{"compound": "Cd2 S1 Se1", "space_group": "I212121, No. 24", "method": "DFT (r2SCAN)", "average volume per atom [Å³ per atom]": 27.1}
{"compound": "4H-GaN", "space_group": "P63mc", "system": "started as P63mc", "method": "GFN1-xTB (tight binding)", "average volume per atom [Å³ per atom]": 12.8}
{"compound": "MgZn3O4 (magnesium zinc oxide)", "space_group": "Pmm2, No. 25", "system": "(001) plane strained biaxially by -3%", "method": "PET-OMat-S (machine-learned potential)", "average volume per atom [Å³ per atom]": 12.1}
{"compound": "GeSi2P4", "space_group": "P21/m", "method": "DFT (PBEsol)", "average volume per atom [Å³ per atom]": 21.8}
{"compound": "Ge1 O8 Si2 Sn1", "space_group": "Imm2, No. 44", "method": "SevenNet-l3i5 (machine-learned potential)", "average volume per atom [Å³ per atom]": 9.5}
{"compound": "Fe2TaNbO8 (iron tantalum niobium oxide)", "space_group": "Imm2, No. 44", "method": "PET-OMat-S (machine-learned potential)", "remark": "not the ground state", "average volume per atom [Å³ per atom]": 11.6}
{"compound": "B2 CoFe", "method": "DFT (PBEsol)", "average volume per atom [Å³ per atom]": 11.0, "observed": "volume 11.66 Å³/atom (diffraction)"}
{"compound": "AuSbV2O7", "space_group": "C2", "system": "+1.5% biaxial strain in the (001) plane", "method": "DFT (PBEsol)", "average volume per atom [Å³ per atom]": 15.1}